At the DFT-LDA level, LiSiNO (Pmmn) shows a theoretical band-gap energy of 4.04 eV.
Experiment gives unstrained CuInTe2 (I-42d) a volume of 29.33 Å³/atom (diffraction). At the PET-OMAD-S (machine-learned potential) level, CuInTe2 (I-42d) (-1% biaxial strain in the (110) plane) shows an atomic volume of 29.4 A^3/atom.
Measurements on unstrained NiMoO4 (P2/c) find a highest zone-centre phonon of 852 cm⁻¹ (polycrystal, 295 K, Raman spectroscopy). At the r²SCAN level, wolframite-type NiMoO4 (P2/c) (-3% biaxial strain in the (001) plane) (remark: not the ground state; without LO-TO splitting) shows a highest Γ-point phonon frequency of 857 1/cm.
According to TM, Nb2BaO6 (P4/mmm) (remark: doubtful) has a harmonic mean of the directional hole effective masses of 1.401 m_0.
According to r²SCAN, RuMn5 (Cmmm) (remark: doubtful: it relaxed to a cell whose proportions differ from the given one's by over 8%) has a formation enthalpy of -0.02 eV/atom.
At the HSE level, GaY (Cmcm) shows an average DOS within approximately ±0.2 eV of the Fermi level of 0.584 states/eV per atom.
At the r²SCAN level, Al5Ir4W (P4/mmm) shows a crystal density of 13.15 g/cc, a mean distance to the closest neighbouring atom of 2.599 Å, a length of lattice vector a of 2.969 Å, a unit-cell parameter c of 15.58 Å and a mean bond length between the W site and its 12 nearest neighbours of 2.810 Å.
At the PET-OMAD-S (machine-learned potential) level, InAu6Mg (P-6m2) shows a shear modulus (VRH average) of 26.11 GPa, an E_Hill of 73.45 GPa, a stiffness matrix element C11 of 160.9 GPa, a stiffness matrix element C12 of 117.2 GPa, a stiffness matrix element C13 of 113.3 GPa and a stiffness matrix element C33 of 168.5 GPa.
At the DFT-LDA level, PbLi2GeS3Se (Cm) (+2% (010) biaxial strain, out-of-plane dimension fixed) shows an E_strain of 5.481 meV per atom and a mean biaxial stress (tension positive) of 2.022 GPa.
According to r2SCAN+rVV10, WF5 (C2/c) (+2.4% (001) biaxial strain, out-of-plane dimension fixed) has an average DOS within approximately ±0.4 eV of the Fermi level of 0.542 states/eV per atom, an E_strain of 1.793 meV per atom and a mean biaxial stress (tension positive) of 0.812 GPa.
At the r²SCAN level, Pb4CdS2Se3 (Imm2) (remark: without LO-TO splitting) shows a highest Γ-point phonon frequency of 234 1/cm.
According to GGA-PBEsol, In3BP4 (Amm2) has an atomic volume of 21.5 A^3/atom.
According to vdW-DF-cx, AlZnSiN3 (P21) (remark: doubtful: it includes the strain energy of another functional's geometry) has a formation enthalpy of -1.14 eV/atom.
At the r²SCAN level, IrNiSn4 (P4/mmm) shows a wavenumber of the lowest-lying optical phonon at the Brillouin zone centre (negative if imaginary) of 82.64 1/cm.
At the WC level, CuNiSrSi (P63mc) shows an atomic volume of 18.5 A^3/atom.
According to r²SCAN, InCoMn2 (P4mm) has a formation enthalpy of 0.03 eV/atom.